Computed values

ferroelectric lithium niobate [R3c], Li-site Cu, 7.14% Cu-doped; DFT-HSE06; a-axis length 5.143 Å; c-axis lattice parameter 13.86 Å; average nearest-neighbor distance at the 6-coordinate dopant site 2.392 Å; lattice volume change on a per-atom basis 0.555 %
Au4 Ga1 Ge3 La2 [C222], Ge-site Sn (4-fold site), 1 out of 9; DFT-r2SCAN; a-axis length 6.285 Å; lattice parameter b 6.291 Å; c-axis lattice parameter 10.73 Å; average nearest-neighbor distance at the 4-coordinate dopant site 2.728 Å; lattice volume change on a per-atom basis 1.278 %
Ga4 Ni3 Rh1 Y2 [C222], Ni-site Co (4-fold site), 1 out of 9; DFT-r2SCAN; a-axis length 5.805 Å; lattice parameter b 5.804 Å; c-axis lattice parameter 9.695 Å; average nearest-neighbor distance at the 4-coordinate dopant site 2.400 Å; lattice volume change on a per-atom basis -0.025 %
In1 Ir2 Ti1 [P4/mmm]; DFT-r2SCAN; a-axis length 2.990 Å; c-axis lattice parameter 7.118 Å
Ca2 Cu3 Zn1 [Fmmm]; DFT-r2SCAN; a-axis length 7.835 Å; lattice parameter b 8.409 Å; c-axis lattice parameter 14.55 Å
Co7 Ge6 Ti4 [Im$\bar{3}$m], Ge-site vanadium, 1 out of 12; DFT-r2SCAN; a-axis length 7.584 Å; average nearest-neighbor distance at the 5-coordinate dopant site 2.477 Å; lattice volume change on a per-atom basis -0.249 %
Cr3 Si4 [I4/mmm], Si-site Ga (next to 6 Cr and 4 Si), 1 out of 20; DFT-r2SCAN; a-axis length 3.029 Å; c-axis lattice parameter 17.79 Å; average nearest-neighbor distance at the 10-coordinate dopant site 2.534 Å; lattice volume change on a per-atom basis 0.603 %
Ga1 Ge1 Mn1 [P4/nmm], Mn-site Zn, 1 out of 8; DFT-r2SCAN; a-axis length 4.043 Å; c-axis lattice parameter 5.895 Å; average nearest-neighbor distance at the 12-coordinate dopant site 2.725 Å; lattice volume change on a per-atom basis 0.365 %
ordered In$_{0.625}$Al$_{0.375}$As [R3m], Al-site Si (site 1 of 3), 1 out of 9; DFT-r2SCAN; a-axis length 4.209 Å; c-axis lattice parameter 82.34 Å; average nearest-neighbor distance at the 4-coordinate dopant site 2.490 Å; lattice volume change on a per-atom basis 0.147 %
Co1 Pd1 Ti4 [P4/mmm]; DFT-r2SCAN; a-axis length 3.036 Å; c-axis lattice parameter 9.876 Å; density 6.511 g/cc; mean distance to the closest neighbouring atom 2.667 Å; shortest interatomic distance 2.606 Å
Ni5 Pt3 [Cmmm], Pt-site Co (next to 8 Ni and 4 Pt), 1 out of 12; DFT-r2SCAN; a-axis length 7.214 Å; lattice parameter b 7.412 Å; c-axis lattice parameter 3.713 Å; average nearest-neighbor distance at the 12-coordinate dopant site 2.572 Å; lattice volume change on a per-atom basis -1.120 %
Ga1 Mg4 Sn1 [P4/mmm]; DFT-r2SCAN; a-axis length 4.655 Å; c-axis lattice parameter 6.668 Å; density 3.283 g/cc; mean distance to the closest neighbouring atom 2.829 Å; shortest interatomic distance 2.811 Å
Ge1 Si2 [P2/m], Si-site B (next to 4 Si), 6.25% B-doped; DFT-r2SCAN; a-axis length 6.669 Å; lattice parameter b 3.842 Å; c-axis lattice parameter 9.440 Å; average nearest-neighbor distance at the 4-coordinate dopant site 2.099 Å; lattice volume change on a per-atom basis -3.707 %
orthorhombic barium disilicide; DFT-HSE06; a-axis length 8.989 Å; lattice parameter b 6.736 Å; c-axis lattice parameter 11.55 Å [measured: a = 8.92, b = 6.75, c = 11.57 Å (diffraction, on the paper's own axes)]
TiRuP [P31m]; DFT-r2SCAN; a-axis length 6.222 Å; c-axis lattice parameter 3.664 Å
SrAg6In4 [P3], Ge substituting for In (11-fold site), 1 in 12; DFT-r2SCAN; a-axis length 7.771 Å; c-axis lattice parameter 4.632 Å; average nearest-neighbor distance at the 11-coordinate dopant site 3.044 Å; lattice volume change on a per-atom basis -0.973 %
Al1 O4 W1 [C2/m], O-site Br (site 2 of 3), 1 out of 24; DFT-HSE06; a-axis length 9.376 Å; lattice parameter b 5.729 Å; c-axis lattice parameter 4.688 Å; average nearest-neighbor distance at the 3-coordinate dopant site 2.367 Å; lattice volume change on a per-atom basis 6.082 %
φ-AgIn$_{2}$, In-site Ti, 1 out of 16; DFT-r2SCAN; a-axis length 6.854 Å; c-axis lattice parameter 5.647 Å; average nearest-neighbor distance at the 15-coordinate dopant site 3.300 Å; lattice volume change on a per-atom basis -1.716 %
YNi4Si [Cmmm]; DFT-r2SCAN; a-axis length 5.032 Å; lattice parameter b 8.117 Å; c-axis lattice parameter 3.913 Å; density 7.311 g/cc; mean distance to the closest neighbouring atom 2.428 Å; average distance between Si and its 8 nearest neighbours 2.364 Å
chalcopyrite AgGaS2 [I-42d]; DFT-r2SCAN; a-axis length 5.749 Å; c-axis lattice parameter 10.40 Å; density 4.670 g/cc; mean distance to the closest neighbouring atom 2.353 Å; average distance between Ga and its 4 nearest neighbours 2.287 Å [measured: a = 5.75, c = 10.29 Å (chalcopyrite, 298 K), density 4.58 g/cm³]
Co1 Ge1 Zr1 [Pnma]; DFT-r2SCAN; a-axis length 6.543 Å; lattice parameter b 3.924 Å; c-axis lattice parameter 7.172 Å; density 8.038 g/cc; mean distance to the closest neighbouring atom 2.502 Å; shortest interatomic distance 2.388 Å
Ge1 Hf2 [I4/mcm]; DFT-r2SCAN; a-axis length 6.596 Å; c-axis lattice parameter 5.294 Å; density 12.39 g/cc; mean distance to the closest neighbouring atom 2.764 Å; shortest interatomic distance 2.647 Å [measured: a = 6.58, c = 5.37 Å (CuAl2 type)]
C1 Hf2 N5 Zr4 [Pmmm], N-site As (site 1 of 3), 1 out of 20; DFT-r2SCAN; a-axis length 3.275 Å; lattice parameter b 4.620 Å; c-axis lattice parameter 9.844 Å; average nearest-neighbor distance at the 6-coordinate dopant site 2.499 Å; lattice volume change on a per-atom basis 2.772 %
NaMoTl2F6 [Fm-3m], Ge substituting for Tl, 1 in 8; DFT-PBEsol; a-axis length 8.617 Å; lattice volume change on a per-atom basis 1.162 %